Computed values

- KSb (P21/c), at the r2SCAN+rVV10 geometry: G0W0 from r²SCAN theoretical band-gap energy 1.56 eV [experiment: band gap = 0.9 eV]
- bunsenite (nickel monoxide): PBE+D3 (remark: D3 may have made this false; without LO-TO splitting) highest phonon wavenumber at q = 0 (without LO–TO splitting) 345 1/cm [experiment: highest zone-centre phonon = 399 cm⁻¹ (at room temperature, by infrared reflectivity, on a single crystal)]
- braunite (Mn7SiO12): B3LYP spin moment of manganese 4.25 Bohr magnetons
- LiNb3O8 (lithium triniobate) (P21/c): GGA-PBE (remark: of the electrons alone, at long wavelengths) refractive index 2.35, linear birefringence 0.123
- AlB2-type chromium diboride: r²SCAN+D4 mean atomic volume 7.7 Å3/atom [experiment: volume = 7.82 Å³/atom (diffraction)]
- L12 NbRh3: rev-vdW-DF2 polycrystalline shear modulus G 155 GPa, tensile modulus (isotropic) 390 GPa, aggregate Poisson's ratio 0.256, elastic constant C11 420 GPa, elastic constant C12 189 GPa, elastic constant C13 189 GPa
- B2 TmZn: r²SCAN a 3.491 Å [experiment: a = 3.516 Å (CsCl type, 298 K)]
- YTe3 (yttrium tritelluride) (Cmcm): r²SCAN+D4 a 4.276 Å, lattice constant b 25.888 Å, c-axis lattice parameter 4.364 Å
- CsCl-type cesium bromide: rVV10 polycrystalline shear modulus G 10.6 GPa, tensile modulus (isotropic) 26.6 GPa, aggregate Poisson's ratio 0.261, elastic constant C11 33.4 GPa, elastic constant C12 11.1 GPa, elastic constant C13 11.1 GPa [experiment: shear modulus = 8.6 GPa, Young's modulus = 22.39 GPa (CsCl structure, polycrystal, 298 K, Voigt-Reuss-Hill average of single-crystal constants, from single-crystal elastic constants), Poisson's ratio = 0.27, C11 = 30.91 GPa (single crystal, 300 K, adiabatic, ultrasonic), C12 = 10.35 GPa (single crystal, 4.2 K)]
- ErAu2 (I4/mmm): GGA-PBE E_f -0.89 eV/atom
- In(OH)3 (indium(III) hydroxide) (R-3): rev-vdW-DF2 a 11.349 Å, c-axis lattice parameter 6.874 Å
- SrHI3O9 (P21/c), geometry: r2SCAN: PBEsol-1/2 theoretical smallest valence-to-conduction band separation at the same k-point 4.53 eV
- InBr (indium(I) bromide) (Cmcm): HSE06+D3 high-frequency relative permittivity 7.31 [experiment: electronic permittivity = 6.5]
- CsOs2O6 (Fd-3m): HSE a 10.144 Å [experiment: a = 10.148 Å (beta-pyrochlore, cubic, 300 K, powder XRD)]
- Ba5In4Te4S7 (Imm2), on the r2SCAN+rVV10 structure: G0W0 from r²SCAN theoretical smallest valence-to-conduction band separation at the same k-point 2.58 eV [experiment: band gap = 2.13 eV (optical absorption edge)]
- CsAg5Te3 (P42/mnm): SCAN theoretical band-gap energy 0.12 eV
- rock-salt strontium sulphide: HSEsol (remark: without LO-TO splitting) highest phonon wavenumber at q = 0 (without LO–TO splitting) 189 1/cm [experiment: zone-centre TO phonon = 185 cm⁻¹]
- orthorhombic diarsenic pentoxide: revPBE+D3 a 4.693 Å, lattice constant b 8.472 Å, c-axis lattice parameter 8.773 Å [experiment: a = 4.626, b = 8.449, c = 8.646 Å (diffraction, on the paper's own axes)]
- hexagonal La2O2S (P-3m1): SCAN E_f -3.50 eV/atom [experiment: formation enthalpy = -1724 kJ/mol (powder, average of compiled experimental values)]
- K2Zn(CN)4 (Fd-3m): PBE+D3 polycrystalline shear modulus G 4.03 GPa, tensile modulus (isotropic) 11.2 GPa, aggregate Poisson's ratio 0.392, elastic constant C11 25.2 GPa, elastic constant C12 13.5 GPa, elastic constant C13 13.5 GPa
- KOH (potassium hydroxide) (P21/c): r²SCAN0 theoretical smallest valence-to-conduction band separation at the same k-point 6.80 eV
- CuAl2-type diiron boride: r²SCAN+D3 a 5.071 Å, c-axis lattice parameter 4.218 Å [experiment: a = 5.109 Å (tetragonal)]
- rock-salt vanadium mononitride (Fm-3m): optB86b-vdW elastic constant C33 652 GPa, elastic constant C44 126 GPa, elastic constant C66 126 GPa [experiment: VN (cubic, Fm-3m): C44 = 132 GPa (epitaxial single-crystal film on MgO(001), 2.6 um thick, SAW velocity directional variation)]
- Rb2CuCl4 (rubidium tetrachlorocuprate) (Cmce): HSEsol mean atomic volume 27.9 Å3/atom [experiment: volume = 28.70 Å³/atom (diffraction)]